Computed values

## intermetallic CuAgZnIn (space group F4̄3m, cubic)
PBEsol results
volume: 15.9 A^3/atom

## barium tantalum tin oxide (Ba₂TaSnO₆) (space group P4/mmm, tetragonal)
r2SCAN results
volume: 14.5 A^3/atom

## barium silver phosphide (Ba₂AgP) (space group R3̄m, rhombohedral)
PBEsol results
volume: 36.6 A^3/atom

## HfPt2Au (space group I4/mmm)
PET-OMAD-S (machine-learned potential) results
volume: 16.4 A^3/atom

## radium lanthanum bismuth oxide (Ra₂LaBiO₆) (space group R3̄, rhombohedral)
PBEsol results
volume: 17.3 A^3/atom

## ordered LiCl₀.₅Br₀.₅ (space group P4̄m2, tetragonal), at p = 0.5 GPa
BLYP+D3 results
volume: 21.5 A^3/atom

## HfSnPtSe₅S (space group P1, triclinic)
BEEF-vdW results
volume: 27.4 A^3/atom

## sodium indium telluride (NaInTe₂) (space group R3̄m, rhombohedral)
vdW-DF2 results
volume: 34.2 A^3/atom
experiment: NaInTe2 (I4/mcm): volume 31.53 Å³/atom (diffraction)